Simulation summary

According to N12, brookite (TiO$_2$) (strained +4.5% in shear between [100] and [001]) has a computed smallest valence-to-conduction band gap at the same k-point of 2.355 eV. Experimentally, unstrained TiO2 (brookite, Pbca) has a band gap of 3.2 eV.
At the HSE06 level, Al$_6$P$_5$As (P3m1, #156) (at 1 GPa) shows a computed smallest valence-to-conduction band gap at the same k-point of 3.018 eV.
According to HSE06, SrMoO$_4$ (R$\bar{3}$m, #166) (cell parameters taken from SrUO$_4$) has a computed smallest valence-to-conduction band gap at the same k-point of 1.627 eV.
At the GGA-PBEsol level, Na$_2$HgSiSe$_4$ (I$\bar{4}$2m, #121) shows a computed smallest valence-to-conduction band gap at the same k-point of 1.504 eV.
According to HSE06, titanite-type CaGe$_2$O$_5$ (C2/c, #15) has a computed smallest valence-to-conduction band gap at the same k-point of 4.653 eV.
According to HSE06, SrCdS2O8 (R-3) (on the lattice of SrMgS2O8) has a computed smallest valence-to-conduction band gap at the same k-point of 7.089 eV.
At the HSE06 level, Tl2ZrF6 (P-3m1) (+2% biaxial strain in the (0001) plane) shows a computed smallest valence-to-conduction band gap at the same k-point of 6.342 eV.
According to GGA-PBEsol, CdZn$_4$S$_5$ (R3m, #160) (strained +3.6% in shear between [0001] and [11$\bar{2}$0]) has a computed smallest valence-to-conduction band gap at the same k-point of 1.531 eV. Experiment gives CdZn4S5 (alloy, F-43m) a band gap of 3.25 eV (film, 190 nm, optical absorption).
At the MN12-SX level, GaAl$_2$PAs$_2$ (Imm2, #44) shows a computed smallest valence-to-conduction band gap at the same k-point of 2.487 eV.
According to GW (G0W0 from r2SCAN), Rb$_2$MgH$_4$ (I4/mmm, #139) has a computed smallest valence-to-conduction band gap at the same k-point of 6.026 eV.
According to GGA-PBEsol, Be$_2$ZnCdS$_4$ (Pc, #7) has a computed smallest valence-to-conduction band gap at the same k-point of 2.937 eV.
According to AM05, Ti$_2$PtNiGe$_2$ (R3m, #160) ([0001] axis strained uniaxially by +2%) has a computed smallest valence-to-conduction band gap at the same k-point of 1.161 eV.
According to revM11, Li$_2$AlIrO$_4$ (P2/m, #10) has a computed smallest valence-to-conduction band gap at the same k-point of 9.816 eV.
According to HSE06, GaAl2P3 (C222) has a computed smallest valence-to-conduction band gap at the same k-point of 2.325 eV.
According to GGA-PBEsol, Al$_2$SnO$_5$ (Cmcm, #63) has a computed smallest valence-to-conduction band gap at the same k-point of 3.358 eV.
According to HSEsol, SnZrCl$_6$ (R$\bar{3}$, #148) has a computed smallest valence-to-conduction band gap at the same k-point of 3.165 eV, a shear modulus (VRH average) of 10.11 GPa, an E$_{VRH}$ of 24.93 GPa, an elastic constant C$_{11}$ of 27.06 GPa, an elastic constant C$_{12}$ of 4.47 GPa and an elastic constant C$_{13}$ of 12.26 GPa.
According to HSE06, BeZn$_3$Te$_4$ (I$\bar{4}$2m, #121) (+1% isotropic strain within the (001) plane) has a computed smallest valence-to-conduction band gap at the same k-point of 2.653 eV.
According to HSE06, CsRbZn$_2$P$_2$ (P$\bar{3}$m1, #164) has a computed smallest valence-to-conduction band gap at the same k-point of 1.419 eV.
According to HSEsol, Mg$_3$CdSe$_4$ (R$\bar{3}$m, #166) has a computed smallest valence-to-conduction band gap at the same k-point of 2.268 eV.
According to HSE06, AgLaO$_2$ (P6$_3$/mmc, #194) has a computed smallest valence-to-conduction band gap at the same k-point of 3.236 eV.
At the TASK level, ScGaN$_2$ (Cm, #8) shows a computed smallest valence-to-conduction band gap at the same k-point of 3.054 eV.
At the GGA-PBEsol level, Mg$_2$STe (I$\bar{4}$2d, #122) shows a computed smallest valence-to-conduction band gap at the same k-point of 2.386 eV.
At the M06-2X level, Al5P2As2Sb (Imm2) shows a computed smallest valence-to-conduction band gap at the same k-point of 3.780 eV.
According to GGA-PBEsol, Ba4PbTeSe4 (I4/m) has a computed smallest valence-to-conduction band gap at the same k-point of 1.923 eV.
At the r2SCAN0 level, YSc$_4$GaN$_6$ (P$\bar{3}$m1, #164) (cell parameters taken from YSc$_4$InN$_6$) shows a computed smallest valence-to-conduction band gap at the same k-point of 3.237 eV.
At the DD-RSH-CAM level, KN$_3$ (R$\bar{3}$m, #166) (strained +2.25% in shear between [1$\bar{1}$00] and [11$\bar{2}$0]) shows a computed smallest valence-to-conduction band gap at the same k-point of 8.332 eV.
At the evGW@r2SCAN level, PtTeBr$_2$ (P2$_1$/m, #11) (cell parameters taken from PtTeCl$_2$) shows a computed smallest valence-to-conduction band gap at the same k-point of 2.228 eV.
At the LDA (VWN) level, Pb$_6$Se$_5$Te (C2/m, #12) shows a computed smallest valence-to-conduction band gap at the same k-point of 0.329 eV.
According to r²SCAN, GaAl$_6$P$_4$As$_3$ (R3m, #160) (-2% isotropic strain within the (11$\bar{2}$0) plane) has a computed smallest valence-to-conduction band gap at the same k-point of 1.942 eV.
According to HSE06, Y$_2$LuAlO$_6$ (R$\bar{3}$, #148) (-1% isotropic strain within the (10$\bar{1}$0) plane) has a computed smallest valence-to-conduction band gap at the same k-point of 5.808 eV.
At the PBEsol+D3(BJ) level, ZnAl$_2$Se$_4$ (I$\bar{4}$2m, #121) (+1% isotropic strain within the (110) plane) shows a computed smallest valence-to-conduction band gap at the same k-point of 1.860 eV. Experiment gives unstrained ZnAl2Se4 (I-4) a band gap of 3.52 eV (13 K, optical energy gap).
At the evGW0@r2SCAN level, Na$_3$In$_2$GaO$_6$ (P$\bar{3}$1m, #162) shows a computed smallest valence-to-conduction band gap at the same k-point of 4.330 eV.